Q: What does DFT-PBE give for BaFNSr (#160)?
A: The calculated minimum direct band gap is 1.569 eV.

Q: What does PBE0@PBE give for BiLi₂NbO₆ (#146) (-0.5% biaxial strain in the (0001) plane)?
A: The calculated energy band gap is 3.8 eV.

Q: What does PET-MAD-S 1.6 (machine-learned potential) give for W2Se3Te (P-3m1) (remark: doubtful: it includes the strain energy of another functional's geometry)?
A: The formation energy from the elements is -0.5 eV atom⁻¹.

Q: What does DFT-PBEsol give for GeMoSi (#107) (+0.8% biaxial strain in the (001) plane)?
A: The lattice parameter a is 3.272 Å, the cell length c is 7.982 Å, the mass per unit volume is 7.644 g/cc, the average distance from each atom to its closest neighbor is 2.616 Å, the shortest Ge nearest-neighbour distance is 2.605 Å and the distance from Ge to its farthest first-shell neighbor is 2.697 Å.

Task: estimate the GFN1-xTB (tight binding) result for Se₈TaW₃ (#25) (+1.5% biaxial strain in the (010) plane).
Answer: D(E) averaged from about 0.4 eV below to about 0.4 eV above EF 0.279 states/eV per atom, E_strained − E_unstrained 4.952 meV atom⁻¹ and average in-plane stress (tensile positive) 2.795 GPa

Q: What does PBE+D3(BJ) give for Bi₂S₃Sb₂Te₃ (#8) (+1% biaxial strain in the (010) plane)?
A: The conduction-band effective mass is 0.17 m_0.

Q: What does DFT-PBEsol give for a sheet of ScSbTe3?
A: The reciprocal of the direction-averaged inverse hole effective mass is 0.475 m_0.

Q: What does LAK give for Ge₃Si₃Sn₂ (#156)?
A: The formation energy from the elements is 0.2 eV atom⁻¹.

Task: estimate the PBE+D3 result for MgO₂Zn (#156) (+0.8% uniaxial strain along [0001]).
Answer: reciprocal of the direction-averaged inverse hole effective mass 0.979 m_0

Q: What does HSE06@PBE give for anhydrite (calcium sulphate) (-4.5% biaxial strain in the (010) plane, other dimensions held)?
A: The calculated energy band gap is 8.6 eV.

Task: estimate the RPBE result for Cd4AlVO8 (P2/m) (on the lattice of Zn4AlVO8).
Answer: calculated minimum direct band gap 0.858 eV

Q: What does PBE+U give for Al₁₅Er₄Gd (#166)?
A: The formation energy from the elements is -0.4 eV atom⁻¹.

Q: What does DFT-r2SCAN give for SiSn (#186)?
A: The formation energy from the elements is 0.2 eV atom⁻¹.

Task: estimate the DFT-PBE result for GeO₄Si (#5) (+4.5% biaxial strain in the (001) plane).
Answer: E_strained − E_unstrained 13.54 meV atom⁻¹ and average in-plane stress (tensile positive) 3.046 GPa

Task: estimate the PET-OMat-S+D3(BJ) (machine-learned potential) result for Bi3SbTe6 (R3m) (+0.5% biaxial strain in the (001) plane).
Answer: V/N 33 Å^3/atom

Q: What does DFT-PBEsol give for CuLiN₂Pb (#115) (at 12 GPa) (remark: doubtful)?
A: The D(E) averaged from about 0.2 eV below to about 0.2 eV above EF is 0.113 states/eV per atom.

As measured, Fe4N (γ', Pm-3m) has a saturation moment per atom of 1.8 μB (0 K).
Task: estimate the rSCAN result for γ′-tetrairon mononitride (spins ferromagnetic).
Answer: net magnetization 2.2 μ_B/atom

Q: What does PET-OMat-S (machine-learned potential) give for SnGe2Si3N8 (C2/m) (+3.6% uniaxial strain along [100])?
A: The E_strained − E_unstrained is 16.59 meV atom⁻¹ and the uniaxial stress (+ tensile, − compressive) is 14.29 GPa.

Task: estimate the DFT (LDA) result for an isolated sheet of FeH₂O₂ (+0.5% biaxial strain in its plane).
Answer: calculated energy band gap 0.0 eV

Q: What does DFT (LDA) give for Cu3Sn (P63/mmc) (at 3 GPa) (remark: doubtful: it includes the strain energy of another functional's geometry)?
A: The ΔH relative to Pmmn is -3.280 meV atom⁻¹.

Task: estimate the PW91 result for Ba₂O₆SnTi (#38).
Answer: calculated energy band gap 1.9 eV

Q: What does r2SCAN+rVV10 give for Al₂AsP (#115) (+1% uniaxial strain along [110])?
A: The calculated minimum direct band gap is 1.692 eV.

Q: What does DFT (LDA) give for CGeSiSn (#8) (+0.75% biaxial strain in the (001) plane)?
A: The D(E) averaged from about 0.2 eV below to about 0.2 eV above EF is 0.276 states/eV per atom.

Experimentally, unstrained TiSi2 (Fddd) has a volume of 14.14 Å³/atom (diffraction).
Q: What does DFT-PBE give for C54 titanium disilicide (#70) (-2.4% biaxial strain in the (010) plane)?
A: The V/N is 14 Å^3/atom.

Task: estimate the DFT-r2SCAN result for Cd₂GeO₆Si (#146).
Answer: static dielectric constant ε0 12

Q: What does r2SCAN+D3(BJ) give for alpha-BeCl2 (Ibam) (-1% biaxial strain in the (100) plane)?
A: The lowest zone-center optical phonon frequency (negative if imaginary) is 75.06 cm⁻¹.

Q: What does PBE+rVV10L give for Al₄Ni₃ (#12) (+2% uniaxial strain along [010], other dimensions held)?
A: The D(E) averaged from about 0.2 eV below to about 0.2 eV above EF is 0.503 states/eV per atom.

Task: estimate the DFT-PBE result for Co₈Ga₂NdY (#191).
Answer: lattice parameter a 5.133 Å and cell length c 7.690 Å

Experimentally, ZrSiO4 (zircon, I41/amd) has a formation enthalpy of -486 kcal/mol (298 K).
Q: What does DFT-PBEsol give for zirconium orthosilicate (#65)?
A: The formation energy from the elements is -3.0 eV atom⁻¹.

Task: estimate the revPBE+D3(BJ) result for an isolated sheet of GeSSe.
Answer: ionization energy 5.5 eV

Task: estimate the DFT-PBE result for Al₂AsIn₂Sb₃ (#44) (at 0.5 GPa).
Answer: D(E) averaged from about 0.2 eV below to about 0.2 eV above EF 0.489 states/eV per atom

Task: estimate the AM05 result for calcite-type aluminium orthoborate.
Answer: calculated minimum direct band gap 5.935 eV